LDA gives InLiO (P4/mmm) (-0.8% biaxial strain in the (110) plane) a strain along the (110) plane normal of 0.872 %.
PET-OMat-S (machine-learned potential) predicts that W₂AlN (P6₃/mmc) (-1% biaxial strain in the (11-20) plane) has an E_strain of 3.234 meV per atom and a direction-averaged in-plane stress σip (positive for tension) of -4.090 GPa.
LDA predicts that ScGaAl2N4 (Pm) (+1.6% biaxial strain in the (001) plane) has an electron effective mass of 0.33 m₀.
rev-vdW-DF2 gives ScIn₇N₈ (C2/m) (-3% uniaxial strain along [001]) (remark: doubtful: the gap is so narrow that the bands may be crossed or inverted) a calculated E_gap of 0.08 eV.
GGA-PBEsol gives HfMnSi (Pnma) a mass density of 9.921 g/cm^3, a mean NN distance of 2.461 Å, a unit-cell parameter a of 6.448 Å, a lattice parameter b of 3.621 Å, a lattice constant c of 7.499 Å and a mean distance between the manganese site and the 6 closest atoms of 2.521 Å.
As measured, AgCrSe2 (hexagonal delafossite-type, polar R3m) has an ordered moment of 2.53 μB (for Cr, 1.5 K, neutron powder diffraction). GGA-PBEsol predicts that AgCrSe₂ (R3m) (spins ferromagnetic) has a largest atomic spin magnetic moment of 2.925 Bohr magnetons.
GGA-PBE predicts that FeCo₃Te₈ (R3̄) has a V/N of 20.8 Å3/atom.
Measurements on In2Se3 (R-3m) find a volume of 27.85 Å³/atom (diffraction). PBE+D3(BJ) predicts that β-In₂Se₃ has a V/N of 24.8 Å3/atom.
LDA gives In₃AlO₆ (Cm) (on the lattice of Ga3AlO6) an electron effective mass of 0.21 m₀.
LDA+U predicts that CoNiF₄ (Cmmm) has a largest atomic spin magnetic moment of 2.668 Bohr magnetons.
PET-OMat-S (machine-learned potential) predicts that Cr3GaN (Pm-3m) (on the lattice of Co3GaN) (remark: without LO-TO splitting) has an ω_max(Γ) of 732 cm-1.
In the lab, TiO2 (anatase, I41/amd) shows an electron mass of 1 m_e (smallest effective mass, slightly oxygen-deficient). GGA-PBEsol gives TiO2 (Fd-3m) an electron effective mass of 0.92 m₀.
GGA-PBEsol gives Ni₂PCl (P3m1) a unit-cell parameter a of 3.105 Å, a lattice constant c of 7.051 Å, a mass density of 5.186 g/cm^3 and a mean NN distance of 2.147 Å.
SevenNet-0 (machine-learned potential) gives BaAl₂ZrO₆ (P4/mmm) a bulk modulus K of 200 GPa.
SevenNet-l3i5+D3(BJ) (machine-learned potential) gives InScN2 (P-4m2) (-0.5% biaxial strain in the (001) plane) a V/N of 14.8 Å3/atom.
GGA-PBEsol predicts that Al4P2AsSb (Cm) has a ΔHf of -0.38 eV per atom.